First-principles data

PET-OMat-S (machine-learned potential) run on Zr3Te2S [R32], +0.8% biaxial strain in the (0001) plane (remark: without LO-TO splitting) finished: highest phonon wavenumber at q = 0 (without LO–TO splitting) = 239 cm^-1
PET-OMat-S (machine-learned potential) run on ω-Ta (remark: without LO-TO splitting) finished: highest phonon wavenumber at q = 0 (without LO–TO splitting) = 145 cm^-1
PET-OMat-S (machine-learned potential) run on orthorhombic Co3 Mn5 N2 [#25] finished: G_VRH = 78.80 GPa, polycrystalline Young's modulus (Hill) = 199.1 GPa
DFT-r2SCAN run on monoclinic Ag1 Al1 [#6], (001) biaxial strain, ε = +3% finished: longest Ag bond length in the first coordination shell = 3.023 Å, strain component in the direction normal to (001) = -3.086 %
DFT-PBE run on HfZrS4, sheet finished: ionization potential = 6.35 eV
DFT-PBEsol run on GeSi5C2 [R3m], +1% biaxial strain in the (0001) plane (remark: doubtful) finished: strain energy Es = 1.031 meV atom⁻¹
optB86b-vdW run on trigonal Cd1 Mn3 Te4 [#164], 6 GPa finished: mean density of states in a window of roughly ±0.2 eV centred on EF = 0.553 states/eV per atom, degree of spin polarisation around EF = 16.95 %, largest atomic spin magnetic moment = 3.683 μ_B
rVV10 run on CoPS3 [C2/m] (remark: doubtful: differences from other cells or methods may come from unequal k-meshes, smearings or other settings; without LO-TO splitting) finished: highest phonon wavenumber at q = 0 (without LO–TO splitting) = 505 cm^-1 [expt.: highest zone-centre phonon 583.9 cm⁻¹ (single crystal, 295 K, Raman)]
DFT-PBE run on rhombohedral Al3 Ni2 [#166], ε = +2% along [0001], all other strain components zero finished: average nearest-neighbor distance ⟨dNN⟩ = 2.517 Å, shortest Al–X distance (X in the first shell) = 2.452 Å, longest Al bond length in the first coordination shell = 2.892 Å
SevenNet-l3i5 (machine-learned potential) run on tetragonal ordered W0.75Mo0.25O3 [#75], -3% [001] uniaxial strain finished: volume = 14.1 Å^3/atom
DFT-PBEsol run on orthorhombic Hf1 Nb1 O8 Ti2 [#35], 5 GPa (remark: doubtful) finished: mean density of states in a window of roughly ±0.4 eV centred on EF = 0.348 states/eV per atom, degree of spin polarisation around EF = 31.89 %
HSE06@PBE run on orthorhombic Al2 O5 Si1 [#63] finished: calculated energy gap = 7.26 eV [expt.: Al2 O5 Si1 (Pnma): band gap 9.1 eV (single crystal, XPS valence edge plus core-level electron energy loss onset)]
PBEsol+SOC run on Heusler LiAg2In finished: mean density of states in a window of roughly ±0.2 eV centred on EF = 0.268 states/eV per atom, Fermi-surface average of vF = 12.56 10⁵ m/s
DFT (LDA) run on orthorhombic Hf1 O8 Si1 Sn2 [#35] finished: calculated min. direct gap = 1.762 eV
MACE-MPA-0 (machine-learned potential) run on rhombohedral O3 Y2 [#167] finished: volume = 14.9 Å^3/atom [expt.: O3 Y2 (Ia-3): volume 14.90 Å³/atom (295 K, diffraction)]
MACE-MPA-0 (machine-learned potential) run on rhombohedral Cr1 O3 V1 [#155], (0001) in-plane biaxial strain of +2%, no out-of-plane cell relaxation finished: strain energy Es = 12.00 meV atom⁻¹, ⟨σ∥⟩ (tension positive) = 8.765 GPa